Calculations on Fe2PtCo (space group Pmmm) with RPBE (remark: doubtful: it relaxed to a cell whose proportions differ from the given one's by over 8%) yield a D(E) averaged from about 0.2 eV below to about 0.2 eV above EF of 1.023 states/eV per atom, an average vF of 2.883 10⁵ m/s, a spin polarisation in the vicinity of the Fermi level of -73.17 % and a max. atomic spin moment ms of 2.957 Bohr magnetons.

With PBE+D3(BJ), we obtain for In3GaSe3S (space group P3m1) (+2.4% biaxial strain in the (0001) plane) a strain energy of 7.409 meV atom⁻¹ and an average in-plane stress (σxx + σyy)/2 (tensile > 0) of 1.842 GPa.

In the lab, Mn0.50Zn0.50 (alloy, β1, CsCl type, Pm-3m) shows an ordered moment of 3.4 μB (for Mn, canted, total Mn moment, neutron diffraction). Calculations on cubic MnZn (space group Pm-3m) with DFT (PBEsol) yield a c12 of 129.8 GPa, a c44 of 122.3 GPa, a max. atomic spin moment ms of 2.787 Bohr magnetons, a free-carrier plasma energy averaged over all directions of 4.053 eV, an orientation-averaged ρλ product of 14.46 10⁻¹⁶ Ω m² and a Poisson's ratio (Hill) of 0.346.

With PET-OMat-S (machine-learned potential), we obtain for IrCo4Al7 (space group Pmmm) (+1% biaxial strain in the (001) plane) a cell volume per atom of 15 Å3/atom.

With PET-MAD-S 1.6 (machine-learned potential), we obtain for HfZr2Al2N5 (space group R-3m) a bulk elastic modulus of 221 GPa.

Calculations on tetragonal O2SeSrV (space group P4/mmm) with PET-OMat-S (machine-learned potential) (remark: without LO-TO splitting) yield a highest phonon wavenumber at q = 0 (without LO–TO splitting) of 377 cm-1.

Calculations on orthorhombic Ag2MnO3 (space group Cmc2_1) with PBE+U yield a formation energy of -0.9 eV per atom.

With DFT (PBE), we obtain for InScO3 (space group R3c) a cell volume per atom of 13 Å3/atom.

With r2SCAN meta-GGA, we obtain for trigonal ordered Sc0.5In0.5N (space group P3m1) a formation energy of -1.0 eV per atom.

Calculations on tetragonal FeMnNi6 (space group P4/mmm) with PET-OMat-S (machine-learned potential) yield a bulk elastic modulus of 171 GPa.

Calculations on orthorhombic S2SnSr (space group Pmm2) with DFT (PBEsol) yield a lowest zone-centre optic mode frequency (negative when imaginary) of -92.75 cm-1.

Calculations on a two-dimensional crystal of MoSeTe (biaxial in-plane strain ε = -1.2%) with MACE-MPA-0 (machine-learned potential) (remark: without LO-TO splitting) yield a highest phonon wavenumber at q = 0 (without LO–TO splitting) of 308 cm-1.

Experiment gives AlN (P63mc) at ambient pressure a volume of 10.43 Å³/atom (diffraction). With PW91, we obtain for 3C-aluminum nitride (at 3 GPa) a cell volume per atom of 10 Å3/atom.

With DFT (PBE), we obtain for orthorhombic ordered Sn0.5Ge0.5O2 (space group Pmn2_1) a cell volume per atom of 11 Å3/atom.

Calculations on LuBa2Cu3O6 (space group P4/mmm) (-1.6% biaxial strain in the (001) plane) with r2SCAN meta-GGA yield an out-of-plane strain ε⊥ for the (001) orientation of 1.452 %.

Calculations on cubic Co7Ge6Ti4 (space group Im-3m) with DFT-LDA (remark: doubtful) yield a D(E) averaged from about 0.4 eV below to about 0.4 eV above EF of 0.590 states/eV per atom.